Simulation summary

* Hf3NbN4 (space group I4/mmm): DFT (PBEsol) calculated bandgap energy 0.00 eV
* Sr2GeSe4 (space group P2_1/m, #11): r2SCAN+D3(BJ) calculated bandgap energy 1.82 eV [observed: Sr2GeSe4 (Ama2): band gap 2.0 eV (optical)]
* BeCu2I4 (space group I-42m, #121): HSE06 hybrid DFT calculated bandgap energy 3.72 eV
* Ba3In2O6 (space group I4/mmm, #139), +2% [110] uniaxial strain, lateral dimensions fixed: MS1 calculated bandgap energy 1.09 eV [observed: unstrained Ba3In2O6 (tetragonal, I4/mmm): band gap 2.8 eV (powder)]
* LiAg3I4 (space group I-42m, #121), biaxially strained by +3% in the (001) plane, cell otherwise fixed: HISS+SOC calculated bandgap energy 3.16 eV
* WNbGeSi3 (space group Cm, #8): HSE06 hybrid DFT calculated bandgap energy 0.00 eV
* Zn2HgAsI3 (space group Pm, #6): DD-r2SCANH calculated bandgap energy 2.18 eV
* L12 Pt3Al: LDA (VWN)+SOC calculated bandgap energy 0.00 eV
* InGaP2 (space group P3m1, #156), 1 GPa: HSE06@PBE calculated bandgap energy 1.47 eV [observed: Ga0.5In0.5P (alloy, F-43m) at ambient pressure: band gap 1.9 eV (298 K, direct, random alloy (disordered Ga/In))]
* AuAlSeS (space group P2, #3): sX-LDA calculated bandgap energy 1.51 eV
* CaNa2SiSTe3 (space group Cm, #8): evGW@r2SCAN calculated bandgap energy 2.77 eV
* CsHgBiF6 (space group P312, #149): HSE06 hybrid DFT calculated bandgap energy 4.93 eV